formula & symmetry & case & functional & remark & highest Γ-point phonon frequency [1/cm] & experiment \\
\hline
trigonal InNa$_2$O$_4$Sc & No. 164 & - & DFT-PBEsol & without LO-TO splitting & 611 & - \\
tetragonal Al$_2$CoCu & No. 123 & - & PET-OMat-S (machine-learned potential) & without LO-TO splitting & 354 & - \\
InScSe3 & P63/mmc & - & DFT (LDA) & without LO-TO splitting & 322 & - \\
VCoSi & F-43m & +3% uniaxial strain along [001], other dimensions held & AM05 & without LO-TO splitting & 371 & - \\
orthorhombic Cu$_6$SbSn & No. 25 & - & PET-OMAD-S (machine-learned potential) & without LO-TO splitting & 212 & - \\
orthorhombic PdSSe & No. 29 & - & rev-vdW-DF2 & without LO-TO splitting & 354 & - \\
fluorite-type Al$_2$Au & - & - & DFT-PBEsol & without LO-TO splitting & 266 & - \\
cubic ILi & No. 225 & - & PET-OMat-S (machine-learned potential) & without LO-TO splitting & 120 & ILi (Fm-3m): highest zone-centre phonon 144 cm⁻¹ (film, far-infrared transmission) \\
cubic Ag$_2$O & - & -0.75% uniaxial strain along [110] & DFT-PBEsol & without LO-TO splitting & 569 & unstrained Ag2O (Pn-3m): highest zone-centre phonon 540 cm⁻¹ (powder, 300 K, far-infrared absorption) \\
hexagonal MoSe$_4$W & No. 187 & +4.5% biaxial strain in the (0001) plane & GFN1-xTB (tight binding) & without LO-TO splitting & 285 & - \\
C7Si5 & C2 & - & GFN1-xTB (tight binding) & without LO-TO splitting & 916 & - \\
trigonal AlMoN$_2$ & No. 164 & on the lattice of VMoN2 & PET-OMat-S (machine-learned potential) & without LO-TO splitting & 676 & - \\
B2 HgLa & - & +3% biaxial strain in the (001) plane & DFT-r2SCAN & without LO-TO splitting & 73 & - \\
WMoS2Te2 & P-6m2 & at 6 GPa & rVV10 & without LO-TO splitting & 398 & - \\
Na2NiAlF7 & Imma & - & DFT-PBEsol & without LO-TO splitting & 611 & - \\
half-Heusler BiCoZr & - & +1.5% uniaxial strain along [110], other dimensions held & DFT-PBEsol & without LO-TO splitting & 219 & - \\